Computed values

| formula | space group | case | functional | remark | result | measured |
|---|---|---|---|---|---|---|
| ordered Co2Si0.75Ge0.25 | Pm | - | PBEsol | - | density 8.314 g/cm³; mean distance to the nearest neighbour 2.294 Å; lattice constant a 4.846 Å; lattice constant b 3.690 Å; lattice constant c 7.018 Å; β of the conventional cell 90.14 ° | - |
| (1 0 0) ScRh2Si2 surface | I4/mmm | slab thickness = 3.9 Å | MGGAC | - | density of states within about 0.2 eV of the Fermi level 0.658 states/eV per atom | - |
| Ti9MnGe7 | P3 | near configuration | HSE06 | - | density of states within about 0.4 eV of the Fermi level 0.419 states/eV per atom; spin polarisation near the Fermi level 0.55 %; net spin moment of the cell 4.583 μB; largest spin moment on one atom 4.020 μB | - |
| TaV2Fe3 | P4/mmm | - | LDA | - | density of states within about 0.2 eV of the Fermi level 0.737 states/eV per atom | - |
| Sc4RuAg3 | P4/mmm | - | PBEsol | without LO-TO splitting | highest zone-center phonon frequency 295 cm⁻¹ | - |
| Sr2Pt3Sn | R-3m | lanthanum dopant on a strontium site, substitution level 1/8 | MS2 | - | density of states within about 0.4 eV of the Fermi level 0.468 states/eV per atom | - |
| theta-aluminium oxide | - | rhenium dopant on an aluminum site (4-fold site), 12.5% Re doping | HSE06 | - | lattice constant a 11.23 Å; lattice constant b 2.895 Å; lattice constant c 6.033 Å; mean distance from the doped site to its 4 nearest neighbours 2.016 Å; change in volume per atom 0.917 % | - |
| Ca3S5O | Imm2 | - | PBEsol | - | formation energy -1.46 eV per atom | - |
| V4Ru4Ir5 | I4/m | - | PBEsol | - | volume 13.5 Å³ per atom | - |
| In4Ga2ScAlO12 | P1 | - | PBEsol | doubtful: it relaxed to a cell whose proportions differ from the given one's by over 8% | mean electron effective mass 0.24 electron masses | - |
| (1 1 0) inverse Heusler Mn2CoSb surface | - | slab thickness = 8.3 Å | HSE03 | - | calculated band gap 0.00 eV | - |
| Sb2Se2Te | R3m | silicon dopant on a selenium site (6-fold site), substitution level 1/14 | r²SCAN+D3(BJ) | - | substitution energy 2.20 eV | - |
| Na2BeGeAs2 | P3m1 | neutral Ge-on-As antisite (next to 3 Ge), 54-atom cell, from the pure elements | HSE06 | doubtful: it includes the strain energy of another functional's geometry | formation energy 1.45 eV | - |
| (0 1 0) Mn2Fe3Pd surface | C2/m | slab thickness = 3.5 Å | PBEsol | - | surface energy 2.72 J/m² | - |
| Y2ZnAl | Fm-3m | neutral antisite zinc on the aluminum sublattice, 32-atom simulation cell, with respect to the elemental phases | r²SCAN+SOC | - | formation energy 0.17 eV | - |
| Zr3Zn4Se | I4/mcm | phosphorus dopant on a selenium site, substitution level 1/4 | HISS | - | density of states within about 0.4 eV of the Fermi level 0.383 states/eV per atom | - |
| K2AuAgO4 | Pm | copper dopant on a silver site, substitution level 1/4 | r2SCAN | - | substitution energy -1.40 eV | - |
| MgY2Al | P4/mmm | tin dopant on an aluminum site, substitution level 1/8 | LDA | - | density of states within about 0.4 eV of the Fermi level 0.708 states/eV per atom | - |
| (11-20) In2GaP2As surface | P-3m1 | slab thickness = 9.5 Å | HSE06 | doubtful: it includes the strain energy of another functional's geometry | surface energy 0.33 J/m² | - |
| VSbO5 | C2/c | bismuth dopant on an antimony site, substitution level 1/4 | r²SCAN+D3(BJ)-ATM | - | calculated widest gap near the Fermi level 1.823 eV; calculated gap between filled and empty levels 1.823 eV | - |
| SrScCuTe3 | Cmcm | neutral antisite copper on the tellurium sublattice (3-fold site), 36-site supercell | HSE06 | - | calculated widest gap near the Fermi level 1.170 eV; calculated gap between filled and empty levels 0.000 eV | - |
| (10-11) V4Cr surface | R-3m | slab thickness = 13.8 Å | r2SCAN | - | density of states within about 0.2 eV of the Fermi level 1.183 states/eV per atom | - |
| MgY2N | P6_3/mmc | neutral magnesium monovacancy, 32-atom simulation cell, with respect to the elemental phases | HSE06 | doubtful: it includes the strain energy of another functional's geometry | formation energy 1.29 eV | - |
| TaCu2 | P6/mmm | - | PET-OMat-S (machine-learned potential) | - | shear modulus (Hill average) 88.61 GPa; Young's modulus (Hill average) 226.4 GPa; elastic constant C11 311.6 GPa; elastic constant C12 122.4 GPa; elastic constant C13 60.41 GPa; elastic constant C33 417.8 GPa | - |
| AgP2VS6 | P2/c | - | rVV10 | not the ground state | lattice constant a 6.713 Å; lattice constant b 10.85 Å; lattice constant c 5.927 Å; density 3.302 g/cm³; mean distance to the nearest neighbour 2.154 Å; β of the conventional cell 105.8 ° | a = 6.755, b = 10.684, c = 5.921 Å (diffraction, on the paper's own axes) |
| (0 1 0) Sc2Ga3AlN6 surface | Cmmm | slab thickness = 19.2 Å | HSE06 | - | calculated band gap 1.52 eV | - |
| CsVP2S7 | C2 | germanium dopant on a phosphorus site, substitution level 1/6 | HSE06 | - | calculated widest gap near the Fermi level 1.623 eV; calculated gap between filled and empty levels 1.623 eV; net spin moment of the cell 5 μB; largest spin moment on one atom 1.838 μB | - |
| Hf6GeAs2 | P31m | Ti substituting for Hf (12-fold site), 1 in 18 | MACE-MPA-0 (machine-learned potential) | - | substitution energy -0.15 eV | - |
| EuZnCuGa2 | I212121 | - | PBEsol | - | net magnetic moment 1.37 μB per atom | - |
| ZrPd2 | I4/mmm | - | v2-sregTM | - | density of states within about 0.4 eV of the Fermi level 0.562 states/eV per atom | - |
| SrCuW2O8 | P-1 | - | revM11 | - | calculated gap between filled and empty levels 9.065 eV; largest spin moment on one atom 0.742 μB | - |
| (10-10) Sr5Mg surface | P-62m | slab thickness = 18.2 Å | TM | doubtful | density of states within about 0.2 eV of the Fermi level 1.096 states/eV per atom | - |